The point defect P_{Si} (next to 1 Ge and 3 Si) in ordered Si0.5Ge0.5 [P-1] (1/16 substitution) was studied in GGA-PBEsol, where its a-axis lattice constant equals 3.925 Å, its unit-cell edge length b equals 6.798 Å, its unit-cell edge length c equals 6.783 Å, its average of the 4 shortest interatomic distances from the doping site equals 2.363 Å and its ΔV_atom/V_atom equals -0.552 %. The point defect In_{Zn} in Al5Zn2 [C2/m] (+1.5% equibiaxial strain in (001) ∥ cubic {311}, replacing 1 in every 10) was studied in GGA-PBE, where its a-axis lattice constant equals 9.590 Å, its unit-cell edge length b equals 2.925 Å, its unit-cell edge length c equals 8.375 Å, its average of the 12 shortest interatomic distances from the doping site equals 2.962 Å and its ΔV_atom/V_atom equals 0.841 %. Within r2SCAN+D3(BJ), MoSTe [R3m] is found to have an a-axis lattice constant of 3.350 Å, a unit-cell edge length c of 19.50 Å, a theoretical density of 6.718 g/cm^3, an avg. NN distance r_NN of 2.519 Å and an average interlayer spacing of 6.500 Å. The point defect In_{Sb}^0 in InSb-I (Sb-rich case, periodic cell with 32 atoms) was studied in GGA-PBE, where its E_form equals 1.7 eV. Within rev-vdW-DF2, MoWGe2Si2 [C2/m] is found to have an electronic DOS in a window of about ±0.2 eV centered on the Fermi energy of 0.159 states/eV per atom. Within RPBE, the point defect B_{Si} in TaSiC2 [P3m1] (11.1% B doping) is found to have an electronic DOS in a window of about ±0.4 eV centered on the Fermi energy of 0.407 states/eV per atom. PtMgO2(11-20) [R-3m] (5.9 Å thick layer) was studied in WC, where its work function Φ equals 4.6 eV. epsilon-Fe(0001) (7.7 Å thick layer) was studied in LDA (VWN) (remark: doubtful), where its electronic DOS in a window of about ±0.2 eV centered on the Fermi energy equals 1.680 states/eV per atom. Mo2TaN3 [R32] was studied in rSCAN, where its ΔE_f equals -0.8 eV per atom. The (11-20) surface of PbSiGe2 [R3m] (6.3 Å film) was studied in GGA-PBE, where its work function Φ equals 4.6 eV. The point defect Al_{Ga}^0 (site 6 of 7) in ordered Ga0.875Al0.125P [P3m1] (periodic cell with 48 atoms) was studied in GGA-PBE, where its theoretical maximum gap around the Fermi energy equals 1.473 eV and its theoretical E_LUMO − E_HOMO equals 1.473 eV. Within optB88-vdW, ordered Sn0.25Si0.75 [Fmm2] is found to have a mean atomic volume of 25 Å³/atom. ordered Ga0.5Al0.5As [P3m1] was studied in GGA-PBE, where its mean atomic volume equals 24 Å³/atom. Within PBE+D4, the (101) surface of Bi2O2Te [I4/mmm] (7.7 Å film) is found to have an electron affinity χ of 3.3 eV. The point defect Co_{Zr}^0 in Co2Zr [Fd-3m] (Zr-rich case, periodic cell with 24 atoms) was studied in r²SCAN (remark: doubtful: it includes the strain energy of another functional's geometry), where its E_form equals -1.1 eV. Within rSCAN, the (100) surface of GaB2N3 [Imm2] (6.8 Å film) is found to have an electron affinity χ of 3.6 eV. B1 ZrC(001) (11.7 Å thick layer) was studied in LDA, where its work function Φ equals 4.5 eV. When ZrC (Fm-3m) is measured, the work function is 3.8 eV. Within HSE06@PBE, a sheet of Sn2Pt2S3Se5 [Pm] (2 layers) (remark: doubtful) is found to have an E_vac − E_VBM of 6.2 eV. A neutral Ti vacancy in epsilon-Ti2N [P42/mnm] (24-atom cell, Ti-rich) was studied in vdW-DF (remark: doubtful: it includes the strain energy of another functional's geometry), where its E_form equals 3.1 eV. Within rev-vdW-DF2, a sheet of BiSbSeTe2 [R3m] (3 layers) (remark: doubtful) is found to have an electron affinity χ of 4.7 eV. Within GGA-PBE, Ge substituting for N (site 1 of 4) in YGa3N4 [P3m1] (25% Ge) (remark: doubtful) is found to have a total magnetization of the cell of 0.000 Bohr magnetons and a maximum spin magnetic moment on a single atom of 0.000 Bohr magnetons. PdPtGeSi(010) [P21/m] (3.6 Å thick layer) was studied in LDA, where its work function Φ equals 4.9 eV. AgMg2Li(110) [Fm-3m] (7.1 Å thick layer) was studied in GGA-PBE, where its avg. NN distance r_NN equals 2.847 Å, its slab thickness between the outermost nuclei equals 5.331 Å and its smallest interatomic separation equals 2.787 Å. Within GGA-PBE, the point defect C_{N} (site 3 of 4) in Ga4ScYN6 [Cm] (8.33% C doping) is found to have a maximum spin magnetic moment on a single atom of 0.299 Bohr magnetons. Within LDA, BaSrZrTiO6 [F-43m] (remark: doubtful: the cell and its end members may not have kept one structure) is found to have a ΔE_mix vs. Fm-3m Ba2ZrTiO6 and Fm-3m Sr2ZrTiO6 of 4.879 meV per atom. 2H-InCuO2(11-20) [P63/mmc] (4.9 Å thick layer) was studied in GGA-PBE, where its electron affinity χ equals 4.1 eV. The point defect N_{O} (next to 1 Ge and 2 Sn) in ordered Sn0.5Ge0.5O2 [Cmmm] (1/16 substitution) was studied in PBEsol+D3(BJ), where its theoretical maximum gap around the Fermi energy equals 0.406 eV and its theoretical E_LUMO − E_HOMO equals 0.406 eV. Within GGA-PBEsol, ordered RbBr0.5I0.5 [P4/mmm] is found to have a direction-averaged optical dielectric constant of 3.199, a zero-frequency electronic refractive index (directional average) of 1.789 and a birefringence (n_e − n_o) of -0.011. The (11-20) surface of PbSi5 [P3m1] (8.0 Å film) was studied in GGA-PBEsol, where its electron affinity χ equals 4.8 eV. Co2Fe3(010) [Fmmm] (4.0 Å thick layer) was studied in GGA-PBEsol, where its avg. NN distance r_NN equals 2.359 Å, its slab thickness between the outermost nuclei equals 2.033 Å and its smallest interatomic separation equals 2.294 Å. rhombohedral AlLaO3 was studied in r2SCAN+D3(BJ)-ATM, where its theoretical E_gap equals 4.4 eV. Experiment gives it a band gap of 5.6 eV (single crystal, optical measurement). ordered PdSe0.75S1.25 [R3] was studied in GGA-PBEsol (remark: doubtful: it includes the strain energy of another functional's geometry), where its ΔE_mix vs. Pa-3 PdSe2 and Pa-3 PdS2 equals 24.25 meV per atom.